Q: What does r2SCAN+U give for tetragonal Lu2CuO4 (space group I4/mmm, #139)?
A: The maximum on-site magnetic moment is 0.57 μ_B, the saturation magnetisation μ_0M_s is 0.00 T and the energy of the lowest non-ferromagnetic order relative to the ferromagnetic state is -176 meV per magnetic atom.

Task: estimate the DFT-r2SCAN result for monoclinic CuTa2O6 (space group P2_1/c, #14).
Answer: maximum on-site magnetic moment 0.70 μ_B, saturation magnetisation μ_0M_s 0.00 T and energy of the lowest non-ferromagnetic order relative to the ferromagnetic state -2 meV per magnetic atom

Task: estimate the DFT-r2SCAN result for AgCrP2S6 (space group P312).
Answer: maximum on-site magnetic moment 2.78 μ_B, saturation magnetisation μ_0M_s 0.17 T and energy of the lowest non-ferromagnetic order relative to the ferromagnetic state 0.6 meV per magnetic atom

Task: estimate the DFT-r2SCAN result for tetragonal CoIr4 (space group I4/m, #87) (remark: the magnetic order is undecided).
Answer: maximum on-site magnetic moment 1.97 μ_B, saturation magnetisation μ_0M_s 0.00 T, abs(P(EF)) 0.00 % and energy of the lowest non-ferromagnetic order relative to the ferromagnetic state -3 meV per magnetic atom

Task: estimate the r2SCAN+U result for rhombohedral TiVO3 (space group R3c, #161).
Answer: maximum on-site magnetic moment 1.96 μ_B, saturation magnetisation μ_0M_s 0.00 T and energy of the lowest non-ferromagnetic order relative to the ferromagnetic state -58 meV per magnetic atom

Task: estimate the DFT-r2SCAN result for tetragonal Ru2ZrSb (space group I4/mmm, #139) (remark: the magnetic order is undecided).
Answer: maximum on-site magnetic moment 0.53 μ_B, saturation magnetisation μ_0M_s 0.17 T, abs(P(EF)) 100 % and energy of the lowest non-ferromagnetic order relative to the ferromagnetic state 3 meV per magnetic atom

Task: estimate the DFT-r2SCAN result for cubic Mg6GaO8 (space group Fm-3m, #225).
Answer: maximum on-site magnetic moment 0.16 μ_B, saturation magnetisation μ_0M_s 0.08 T and abs(P(EF)) 100 %

Q: What does r2SCAN+U give for rhombohedral HfV(BO3)2 (space group R-3, #148)?
A: The maximum on-site magnetic moment is 2.33 μ_B, the saturation magnetisation μ_0M_s is 0.00 T and the energy of the lowest non-ferromagnetic order relative to the ferromagnetic state is -3 meV per magnetic atom.

Task: estimate the DFT-r2SCAN result for tetragonal CaCoN (space group P4_2/mmc, #131).
Answer: maximum on-site magnetic moment 1.41 μ_B, saturation magnetisation μ_0M_s 0.00 T and energy of the lowest non-ferromagnetic order relative to the ferromagnetic state -249 meV per magnetic atom

Task: estimate the DFT-r2SCAN result for hexagonal Fe3Co9Si4 (space group P6_3/mmc, #194).
Answer: maximum on-site magnetic moment 2.86 μ_B, saturation magnetisation μ_0M_s 1.01 T, abs(P(EF)) 18 % and energy of the lowest non-ferromagnetic order relative to the ferromagnetic state 34 meV per magnetic atom

Q: What does r2SCAN+rVV10 give for tetragonal La3RuN5 (space group I4/mcm, #140)?
A: The maximum on-site magnetic moment is 0.57 μ_B, the saturation magnetisation μ_0M_s is 0.00 T, the abs(P(EF)) is 0.00 % and the energy of the lowest non-ferromagnetic order relative to the ferromagnetic state is -64 meV per magnetic atom.

Task: estimate the r2SCAN+U result for NiTiO3 (space group R3c).
Answer: maximum on-site magnetic moment 1.67 μ_B, saturation magnetisation μ_0M_s 0.00 T and energy of the lowest non-ferromagnetic order relative to the ferromagnetic state -7 meV per magnetic atom
Experiment gives NiTiO3 (R-3) an ordered moment of 2.25 μB (for Ni) and a saturation moment per atom of 0.446 μB (in a saturating field, 1.5 K, pulsed-field magnetisation).

Q: What does DFT-r2SCAN give for monoclinic YCo2Si2 (space group C2/m, #12) (remark: the magnetic order is undecided)?
A: The maximum on-site magnetic moment is 0.64 μ_B, the saturation magnetisation μ_0M_s is 0.00 T, the abs(P(EF)) is 0.00 % and the energy of the lowest non-ferromagnetic order relative to the ferromagnetic state is -4 meV per magnetic atom.

Task: estimate the r2SCAN+rVV10 result for LuZr2Ti3CuTe2 (space group Amm2) (remark: the magnetic order is undecided).
Answer: maximum on-site magnetic moment 0.40 μ_B, saturation magnetisation μ_0M_s 0.00 T, abs(P(EF)) 0.00 % and energy of the lowest non-ferromagnetic order relative to the ferromagnetic state -1 meV per magnetic atom

Task: estimate the DFT-r2SCAN result for cubic LiScBi (space group F-43m, #216).
Answer: maximum on-site magnetic moment 0.39 μ_B, saturation magnetisation μ_0M_s 0.00 T, abs(P(EF)) 0.00 % and energy of the lowest non-ferromagnetic order relative to the ferromagnetic state -15 meV per magnetic atom

Q: What does DFT-r2SCAN give for Nb2Mn3Ni (space group P63/mmc)?
A: The maximum on-site magnetic moment is 2.99 μ_B, the saturation magnetisation μ_0M_s is 0.00 T, the abs(P(EF)) is 0.00 % and the energy of the lowest non-ferromagnetic order relative to the ferromagnetic state is -49 meV per magnetic atom.

Task: estimate the r2SCAN+U result for tetragonal CaV4O9 (space group P4/n, #85) (remark: the magnetic order is undecided).
Answer: maximum on-site magnetic moment 0.70 μ_B, saturation magnetisation μ_0M_s 0.00 T and energy of the lowest non-ferromagnetic order relative to the ferromagnetic state -3 meV per magnetic atom

Q: What does DFT-r2SCAN give for monoclinic Mn2NiGa2B2 (space group P2/m, #10)?
A: The maximum on-site magnetic moment is 2.82 μ_B, the saturation magnetisation μ_0M_s is 0.00 T, the abs(P(EF)) is 0.00 % and the energy of the lowest non-ferromagnetic order relative to the ferromagnetic state is -69 meV per magnetic atom.

Q: What does DFT-r2SCAN give for monoclinic Ba3Sr2Co2N4 (space group P2_1/c, #14)?
A: The maximum on-site magnetic moment is 1.59 μ_B, the saturation magnetisation μ_0M_s is 0.18 T and the energy of the lowest non-ferromagnetic order relative to the ferromagnetic state is 2 meV per magnetic atom.

Task: estimate the DFT-r2SCAN result for trigonal YWMoO6 (space group P312, #149).
Answer: maximum on-site magnetic moment 1.52 μ_B, saturation magnetisation μ_0M_s 0.00 T and energy of the lowest non-ferromagnetic order relative to the ferromagnetic state -13 meV per magnetic atom

Task: estimate the r2SCAN+U result for cubic Cu3ZnO4 (space group P-43n, #218).
Answer: maximum on-site magnetic moment 0.63 μ_B, saturation magnetisation μ_0M_s 0.00 T and energy of the lowest non-ferromagnetic order relative to the ferromagnetic state -18 meV per magnetic atom

Q: What does r2SCAN+U give for orthorhombic La2Cu2O5 (space group Pnma, #62)?
A: The maximum on-site magnetic moment is 0.64 μ_B, the saturation magnetisation μ_0M_s is 0.00 T and the energy of the lowest non-ferromagnetic order relative to the ferromagnetic state is -127 meV per magnetic atom.

Q: What does DFT-r2SCAN give for Dy4VMn3B16 (space group Pm) (remark: 4f moments left out; the magnetic order is undecided)?
A: The maximum on-site magnetic moment is 2.03 μ_B, the saturation magnetisation μ_0M_s is 0.00 T, the abs(P(EF)) is 0.00 % and the energy of the lowest non-ferromagnetic order relative to the ferromagnetic state is -1 meV per magnetic atom.

Q: What does DFT-r2SCAN give for rhombohedral MgAl2Ti5N9H2 (space group R3m, #160)?
A: The maximum on-site magnetic moment is 0.12 μ_B, the saturation magnetisation μ_0M_s is 0.03 T and the abs(P(EF)) is 23 %.